DFT results

r²SCAN run on TlTaO3 [Ima2] finished: heat of formation = -2.5 eV per atom
r²SCAN run on NaNbO3 [No. 204] finished: heat of formation = -2.7 eV per atom; vs measured: NaNbO3 (Pbcm): formation enthalpy -1315.9 kJ/mol (298 K)
r²SCAN run on LaRu2Si2 [No. 139] finished: heat of formation = -0.9 eV per atom
GGA-PBEsol run on B2ClLaO4 [No. 2] finished: heat of formation = -2.8 eV per atom
r²SCAN run on CuLaO5RaTl [No. 4] finished: heat of formation = -2.0 eV per atom
r²SCAN run on Mg5CdBi4 [R3m] finished: heat of formation = -0.2 eV per atom
r²SCAN run on Be16C3N7 [R-3m] finished: heat of formation = -0.8 eV per atom
r2SCAN+rVV10 run on ordered CoSe0.75S1.25 [No. 146] finished: heat of formation = -0.4 eV per atom
r²SCAN run on U3O8(OH)2 [P-1] finished: heat of formation = -2.8 eV per atom
r2SCAN+rVV10 run on RbAuSe3 [C2/c] finished: heat of formation = -0.5 eV per atom
r²SCAN run on inverse spinel O4SnZn2 [No. 74] finished: heat of formation = -1.7 eV per atom
r²SCAN run on Ba2FeO6Sb [No. 123] finished: heat of formation = -2.3 eV per atom
r2SCAN+rVV10 run on AuHg2ITe2 [No. 5] finished: heat of formation = -0.1 eV per atom
r2SCAN+U run on F15Tc2V3 [No. 9] finished: heat of formation = -2.8 eV per atom
r²SCAN run on C3N3NbTl [No. 164] finished: heat of formation = 0.3 eV per atom
r2SCAN+rVV10 run on CCs [No. 62] finished: heat of formation = 0.2 eV per atom
r²SCAN run on Fe4SnV3 [No. 139] finished: heat of formation = 0.0 eV per atom
r²SCAN run on Cu4Mg3Sc [No. 229] finished: heat of formation = -0.1 eV per atom
r²SCAN run on Mo3GeSi5 [I4mm] finished: heat of formation = -0.4 eV per atom
GGA-PBE run on Ti3Mo2Al3 [Pn-3m] finished: heat of formation = -0.2 eV per atom
GGA-PBE run on B6LaNi12 [No. 166] finished: heat of formation = -0.4 eV per atom
GGA-PBE run on BO3Sb [No. 80] finished: heat of formation = -1.8 eV per atom
r2SCAN+rVV10 run on Ba2I5Ra2Sb [No. 71] finished: heat of formation = -1.9 eV per atom
GGA-PBE run on Al3Zr5 [No. 140] finished: heat of formation = -0.4 eV per atom; vs measured: formation enthalpy -384 kJ/mol (Knudsen effusion)
r²SCAN run on CNV2 [No. 166] finished: heat of formation = -0.9 eV per atom
r²SCAN run on Li2O5Si2 [No. 20] finished: heat of formation = -2.7 eV per atom; vs measured: Li2O5Si2 (Ccc2): formation enthalpy -2560 kJ/mol (powder, 298.15 K, hydrofluoric acid solution calorimetry)
r²SCAN run on CsGdAlCl7 [R-3] finished: heat of formation = -2.2 eV per atom
r2SCAN+rVV10 run on H2Li2MnN2 [No. 72] finished: heat of formation = -0.6 eV per atom
r2SCAN+rVV10 run on A-type Y2O3 [P-3m1] finished: heat of formation = -3.9 eV per atom; vs measured: Y2O3 (Ia-3): formation enthalpy -1905.3 kJ/mol (298 K)
r²SCAN run on CoNa2O7P2 [No. 15] finished: heat of formation = -2.2 eV per atom
r²SCAN run on SrFeBe2H8 [P-3m1] finished: heat of formation = -0.2 eV per atom
r2SCAN+D4 run on Ag2PS3 [No. 149] finished: heat of formation = -0.2 eV per atom